Computed values

cubic barium difluoride; HSE06 (remark: of the electrons alone, at long wavelengths); refractive index: 1.48; birefringence: 0.000 [expt.: refractive index 1.46 (at 588 nm)]
2H-molybdenum(IV) selenide; HSEsol (remark: of the electrons alone, at long wavelengths); refractive index: 3.45; birefringence: 1.39 [expt.: refractive index 4.83 (2H, at 750 nm, Kramers-Kronig reflectivity), size of the birefringence 1.44 (layered, uniaxial, at 1550 nm, optically negative, spectroscopic ellipsometry)]
cubic sodium chlorate, lattice parameters and atomic positions from r2SCAN+rVV10; r2SCAN (remark: of the electrons alone, at long wavelengths); refractive index: 1.54; birefringence: 0.000 [expt.: refractive index 1.513 (at 656.3 nm, 298 K)]
neodymium(III) phosphate [P2_1/c]; PBEsol (remark: of the electrons alone, at long wavelengths); refractive index: 1.89; birefringence: 0.0794 [expt.: refractive index 1.86 (monazite, at 589 nm, greatest principal value, natural mineral)]
alpha-BiB3O6 [C2]; r2SCANh (remark: of the electrons alone, at long wavelengths); refractive index: 1.79; birefringence: 0.156 [expt.: refractive index 1.757 (single crystal, at 1064 nm, least principal value, 298 K)]
alpha-trilithium borate; r2SCAN (remark: of the electrons alone, at long wavelengths); refractive index: 1.59; birefringence: 0.0679
cubic perovskite barium zirconium oxide; r2SCAN+D3 (remark: of the electrons alone, at long wavelengths); refractive index: 2.12; birefringence: 0.000
rock-salt NaCl [Fm-3m], single point on the r2SCAN geometry; r2SCAN with independent particles and HSE06's gap, at 589 nm; refractive index: 1.60; birefringence: 0.000 [expt.: refractive index 1.544 (halite, cubic, at 589 nm)]
fergusonite lanthanum orthoniobate [C2/c], lattice parameters and atomic positions from r2SCAN+rVV10; r2SCAN (remark: of the electrons alone, at long wavelengths); refractive index: 2.12; birefringence: 0.101 [expt.: refractive index 2.2 (at 589 nm, greatest principal value)]
LiGaO2 [Pna21]; PBE (remark: of the electrons alone, at long wavelengths); refractive index: 1.83; birefringence: 0.0379 [expt.: refractive index 1.7477 (single crystal, at 500 nm, least principal value)]
orthorhombic calcium metatantalate; B3LYP (remark: of the electrons alone, at long wavelengths); refractive index: 2.07; birefringence: 0.162
spinel zinc chromite; B3LYP (remark: of the electrons alone, at long wavelengths); refractive index: 2.11; birefringence: 0.000
3C-carborundum [F-43m]; HSEsol (remark: of the electrons alone, at long wavelengths); refractive index: 2.53; birefringence: 0.000 [expt.: refractive index 2.66 (beta, at 568 nm); SiC (moissanite, P63mc): size of the birefringence 0.043 (synthetic)]
corundum (aluminium oxide), structure relaxed with r2SCAN+D4; r2SCAN (remark: of the electrons alone, at long wavelengths); refractive index: 1.75; birefringence: 0.00898 [expt.: refractive index 1.7 (sapphire, infrared window), size of the birefringence 0.008 (corundum, single crystal, visible)]
Sr(NO3)2 [Pa-3], on the r2SCAN structure; r2SCAN with independent particles and G0W0's gap, at long wavelengths; refractive index: 1.56; birefringence: 0.000 [expt.: refractive index 1.587 (powder, at 589 nm, grain immersion)]
Ba5Nb4O15 [P-3m1]; r2SCAN+D3 (remark: of the electrons alone, at long wavelengths); refractive index: 2.16; birefringence: 0.129
Er-211 [Pnma]; BLYP (remark: of the electrons alone, at long wavelengths); refractive index: 2.49; birefringence: 0.547
7M-calcium pyrotantalate; PBE+D3 (remark: of the electrons alone, at long wavelengths); refractive index: 2.16; birefringence: 0.0124
T′-neodymium copper oxide [I4/mmm], structure optimized with r2SCAN+U; r2SCAN+U with independent particles and HSE06's gap, at long wavelengths; refractive index: 2.16; birefringence: 0.277
C [Fd-3m]; r2SCAN (remark: of the electrons alone, at long wavelengths); refractive index: 2.40; birefringence: 0.000 [expt.: refractive index 2.4 (diamond, optical); C (graphite, P63/mmc): size of the birefringence 0.5 (single crystal)]
bismuth zinc oxyborate [Pba2]; revPBE (remark: of the electrons alone, at long wavelengths); refractive index: 2.13; birefringence: 0.0867
Y3Al5O12 garnet; HSE06 (remark: of the electrons alone, at long wavelengths); refractive index: 1.82; birefringence: 0.000 [expt.: refractive index 1.83 (cubic, single crystal, at 589 nm, synthetic)]
alpha-disodium molybdate; PBEsol (remark: of the electrons alone, at long wavelengths); refractive index: 1.71; birefringence: 0.000 [expt.: refractive index 1.714]
rhombohedral antimony tritelluride; HSEsol (remark: of the electrons alone, at long wavelengths); refractive index: 6.13; birefringence: 1.51 [expt.: refractive index 9 (trigonal)]
indium monobromide [Cmcm], lattice parameters and atomic positions from r2SCAN+rVV10; r2SCAN with spin-orbit coupling (remark: by independent particles and with the shift to HSE06's gap, at long wavelengths); refractive index: 2.72; birefringence: 0.320
CdCl2-type nickel diiodide, single point on the r2SCAN geometry; HSE06 (remark: on the structure from r²SCAN, of the electrons alone, at long wavelengths); refractive index: 2.28; birefringence: 0.400
cadmium tin diphosphide chalcopyrite; r2SCAN (remark: of the electrons alone, at long wavelengths); refractive index: 3.28; birefringence: 0.0502 [expt.: refractive index 3.1 (chalcopyrite, at 1600 nm)]
cubic boron monophosphide; PBE+D3 (remark: of the electrons alone, at long wavelengths); refractive index: 3.02; birefringence: 0.000 [expt.: refractive index 3.34 (at 458 nm, 298 K, Brewster angle)]
antifluorite dimagnesium silicide; HSEsol (remark: of the electrons alone, at long wavelengths); refractive index: 3.59; birefringence: 0.000 [expt.: refractive index 4 (at 550 nm, approximate value)]
NaCl-type caesium fluoride, single point on the r2SCAN geometry; r2SCAN with independent particles and G0W0's gap, at long wavelengths; refractive index: 1.47; birefringence: 0.000 [expt.: refractive index 1.472 (cubic, single crystal, at 1000 nm, 298 K)]
NbSbO4 [Pna21]; PBE+D3 (remark: of the electrons alone, at long wavelengths); refractive index: 2.49; birefringence: 0.0689 [expt.: refractive index 2.3977 (stibiocolumbite, at 589 nm, least principal value, natural mineral, may contain Ta)]
trinickel diborate kotoite; B3LYP (remark: of the electrons alone, at long wavelengths); refractive index: 1.93; birefringence: 0.0573